1. KNaMg2Bi2 in P4mm: vdW-DF2 (remark: without LO-TO splitting) top optical phonon 239 cm⁻¹
2. GeSn6C in P3m1: PET-OMAD-S (machine-learned potential) (remark: without LO-TO splitting) top optical phonon 501 cm⁻¹
3. Ga5N2As3 in R3m, at 12 GPa: DFT-r2SCAN (remark: without LO-TO splitting) top optical phonon 673 cm⁻¹
4. cubic LaAg₄In in F4̄3m: MACE-MPA-0 (machine-learned potential) (remark: without LO-TO splitting) top optical phonon 195 cm⁻¹
5. tetragonal Mo₈Al₃B in P422: MACE-MPA-0 (machine-learned potential) (remark: without LO-TO splitting) top optical phonon 500 cm⁻¹
6. monoclinic CuCdInS₃ in Cm: DFT-r2SCAN (remark: without LO-TO splitting) top optical phonon 331 cm⁻¹
7. orthorhombic Ti₂ZnAl₃ in Cmmm: PET-OMat-S (machine-learned potential) (remark: without LO-TO splitting) top optical phonon 335 cm⁻¹
8. tetragonal Lu₂PtO₂ in I4/mmm: SevenNet-l3i5 (machine-learned potential) (remark: without LO-TO splitting) top optical phonon 561 cm⁻¹
9. orthorhombic Ga₂BP₃ in Cmc2₁, +1.5% uniaxial strain along [010], other dimensions held: DFT-PBEsol (remark: without LO-TO splitting) top optical phonon 686 cm⁻¹
10. monoclinic Mg₅HgO₆ in C2/m: DFT-r2SCAN (remark: without LO-TO splitting) top optical phonon 587 cm⁻¹
11. monoclinic calcium hexafluorotitanate in C2/m: DFT-PBEsol (remark: without LO-TO splitting) top optical phonon 641 cm⁻¹
12. monoclinic ordered Hf₀.₅Ti₀.₅Te₂ in P2/m, at 1.5 GPa: optB88-vdW (remark: without LO-TO splitting) top optical phonon 238 cm⁻¹
13. rhombohedral thallium antimony telluride in R3m: DFT (LDA) (remark: without LO-TO splitting) top optical phonon 146 cm⁻¹
14. tetragonal Rh₂CuAl₄ in P4/mmm: DFT-PBEsol (remark: without LO-TO splitting) top optical phonon 348 cm⁻¹
15. trigonal BaSrZn₂SiGe in P3m1: PET-MAD-S 1.6 (machine-learned potential) (remark: without LO-TO splitting) top optical phonon 263 cm⁻¹
16. tetragonal niobium digermanide in I4/mmm, on the lattice of VGe2: HISS+SOC (remark: without LO-TO splitting) top optical phonon 274 cm⁻¹
17. Al5As3Bi2 in R3m, on the lattice of Al5As3Sb2: MACE-MPA-0 (machine-learned potential) (remark: without LO-TO splitting) top optical phonon 376 cm⁻¹
18. In5PAs2Sb2 in C2/m, +6.75% shear strain between [001] and [010]: DFT-PBEsol (remark: without LO-TO splitting) top optical phonon 228 cm⁻¹
19. monoclinic CdSnS₂ in C2/m, +2.4% biaxial strain in the (001) plane, other dimensions held: DFT-r2SCAN (remark: without LO-TO splitting) top optical phonon 236 cm⁻¹
20. orthorhombic Cd₃Hg₂S₄Te in Imm2, -3% biaxial strain in the (100) plane: DFT-PBEsol (remark: doubtful: it relaxed to a cell whose proportions differ from the given one's by over 8%; without LO-TO splitting) top optical phonon 286 cm⁻¹
21. rhombohedral Ga₂Al₃PSb₄ in R3m: PET-OMat-S (machine-learned potential) (remark: without LO-TO splitting) top optical phonon 410 cm⁻¹
22. tetragonal AgMn₂GaTe₄ in I4̄2m: HISS (remark: without LO-TO splitting) top optical phonon 208 cm⁻¹
23. tetragonal Zr₂MoPd in P4/mmm, on the lattice of Ti2MoPd: PET-MAD-S 1.6 (machine-learned potential) (remark: without LO-TO splitting) top optical phonon 267 cm⁻¹
24. zinc-blende beryllium telluride: DFT-r2SCAN (remark: without LO-TO splitting) top optical phonon 455 cm⁻¹ [experimental value: BeTe (F-43m): highest zone-centre phonon 461 cm⁻¹ (film, Raman scattering)]